Simulation summary

| Formula | Space group | Case | Method | Remark | Result | experiment |
|---|---|---|---|---|---|---|
| rhombohedral K5CuSb2 | R-3m, #166 | +2.4% biaxial strain in the (0001) plane | PET-OMat-S (machine-learned potential) | - | volume 38.4 Å³ per atom | - |
| tetragonal MgMnGe4 | I4/mcm, #140 | - | DFT-PBE | - | largest spin moment on one atom 0.450 μB | - |
| orthorhombic silver sulfide (Ag2S) | Cmcm, #63 | started as P21/c | MACE-MPA-0+D3(BJ) (machine-learned potential) | doubtful: it relaxed to a cell whose proportions differ from the given one's by over 8% | energy of formation -0.07 eV per atom | Ag2S (acanthite, P21/c): formation enthalpy -32 kJ/mol (298.15 K) |
| monoclinic InGaO3 | C2/m, #12 | at 16 GPa | mBJ | - | mean electron mass 0.32 electron masses | - |
| orthorhombic MgCuPI | Pmm2, #25 | - | DFT-PBE | - | lattice constant a 3.761 Å; lattice constant b 4.346 Å; lattice constant c 6.437 Å; density 3.878 g/cm³; mean distance to the nearest neighbour 2.461 Å | - |
| hexagonal HgGa5 | P-6m2, #187 | - | revTPSS | - | volume 18.7 Å³ per atom | - |
| monoclinic Co2PdNi | P2_1/m, #11 | - | MACE-MPA-0 (machine-learned potential) | - | energy of formation 0.06 eV per atom | - |
| orthorhombic ordered Si0.5Ge0.5 | Pmma, #51 | +5.4% shear strain between [010] and [100] | Tersoff (force field) | - | lowest optical phonon at the zone centre (negative if imaginary) 177.6 cm⁻¹ | - |
| cubic RbO4Cl | F-43m, #216 | - | DFT-HSE06 | - | computed smallest direct gap 6.927 eV | - |
| monoclinic ordered Zr0.25Ti0.75Si0.5Ge0.5 | Pm, #6 | +0.8% biaxial strain in the (010) plane | DFT (LDA) | - | density of states within about 0.2 eV of the Fermi level 0.433 states/eV per atom | - |
| GeSi2 | I-4m2 | - | DFT-HSE06 | - | computed smallest direct gap 1.195 eV | - |
| hexagonal YGa2 | P6/mmm, #191 | -1.5% uniaxial strain along [0001] | MACE-MPA-0 (machine-learned potential) | - | volume 21.0 Å³ per atom | unstrained YGa2 (P6/mmm): volume 21.10 Å³/atom (diffraction) |
| hexagonal Cu3Sn | P6_3/mmc, #194 | - | DFT-PBEsol | - | energy of formation -0.02 eV per atom | Cu3Sn (orthorhombic Cu3Ti type, Pmmn): formation enthalpy -32.8 kJ/mol, or -0.085 eV/atom |
| monoclinic InSc3O6 | Cm, #8 | on the lattice of InGa3O6 | DFT-PBEsol | - | mean distance to the nearest neighbour 1.956 Å; mean distance from the Sc site to its first shell of neighbours 1.993 Å | - |
| Li2GeMoO6 | R-3 | at 6 GPa | DFT-r2SCAN | - | volume 9.2 Å³ per atom | - |
| rhombohedral Ti4CrC5 | R-3m, #166 | - | LAK | - | net moment 0.17 μB per atom | - |